Computed values

Formula, Space group, System, Method, Remark, Result, lab value
Br₆LiRb₂Rh, "P3̄m1, no. 164", +2% strain applied along the [112̄0] axis, r²SCAN, -, avg. transverse strain ε_T -0.405 %, -
In4PN2Sb, Pm, -, GGA-PBEsol, -, density of states within about 0.4 eV of the Fermi energy 0.173 states/eV per atom; shear modulus (VRH average) 26.22 GPa; E_Hill 70.54 GPa; Γ-point frequency of the computational cell's topmost phonon branch 488.6 1/cm; formation energy referenced to the Pmm2 phases of In₄N₃Sb and In₄P₃Sb 28.11 meV/atom; isotropic Poisson ratio (VRH) 0.345, -
ordered Cs₀.₅K₀.₅Br, "R3̄m, no. 166", under 3 GPa, PET-OMAD-S+D3(BJ) (machine-learned potential), -, V/N 33 Å^3/atom, -
AuPt₂, "I4/mmm, no. 139", -, HSE, -, V/N 16 Å^3/atom, -
AlBGaSb₃, "Imm2, no. 44", -, HSE, -, formation enthalpy 0.1 eV per atom, -
B20 RuGe, P213, "+2.25% biaxial strain in the (111) plane, other dimensions held", HSE, -, calculated band gap E_g 0.6 eV, "unstrained RuGe (B20 cubic, P213): band gap = 0.15 eV (ceramic, electrical resistivity)"
CdHgZn3Te5, R3m, -, r²SCAN, doubtful, mean κ_lat (T = 300 K) 2.404 W/(m·K); Tr(κ_L)/3 at 300 K with zero isotopic mass variance 2.447 W/(m·K), -
InO₄Ta, "Cmmm, no. 65", "biaxial ε_∥ = +3%, (001) plane", HSE, -, maximum first-shell bond length around indium 2.321 angstrom; strain perpendicular to the (001) plane -1.553 %, -
AlBN2, P-4m2, +0.75% shear strain between [100] and [001], HSE06+BSE, -, n_BSE(589 nm) 2.219, -
Ta5Fe, P4/mmm, "+2.4% biaxial strain in the (100) plane, other dimensions held", r²SCAN, -, density of states within about 0.2 eV of the Fermi energy 0.914 states/eV per atom; spin polarization P close to the Fermi level 5.56 %; maximum spin magnetic moment on a single atom 1.894 Bohr magnetons; ΔE vs. the undeformed cell 25.30 meV/atom; mean in-plane stress (negative in compression) 9.416 GPa, -
Ba2ZrTiN4, P4mm, "+2.4% biaxial strain in the (001) plane, other dimensions held", MACE-MPA-0 (machine-learned potential), -, wavenumber of the lowest-lying optical phonon at the Brillouin zone centre (negative if imaginary) 65.44 1/cm, -
Ni₂Si₂Ta, "I4/mmm, no. 139", -, MACE-MPA-0 (machine-learned potential), -, bulk modulus B_0 166 GPa, -
ordered Cs₀.₅Rb₀.₅In₀.₅Ga₀.₅O₂, "I4̄, no. 82", under 9 GPa, PET-MAD-S 1.6 (machine-learned potential), -, V/N 16 Å^3/atom, -
Ca₂NiPdZn, "Imm2, no. 44", -, HSE, -, "density of states within about 0.2 eV of the Fermi energy 0.342 states/eV per atom; shear modulus (VRH average) 28.81 GPa; E_Hill 74.56 GPa; isotropic Poisson ratio (VRH) 0.294; polycrystalline P-wave velocity 4.443 km s⁻¹; speed of sound (shear waves, polycrystal) 2.399 km s⁻¹", -
RhSn, "P6₃/mmc, no. 194", lattice fixed to that of RhBi, WC, without LO-TO splitting, top zone-centre optical mode 172 1/cm, -
Au₃Bi₂KRb₂, "R3̄m, no. 166", under 3 GPa, HSE12s, -, calculated band gap E_g 1.2 eV, -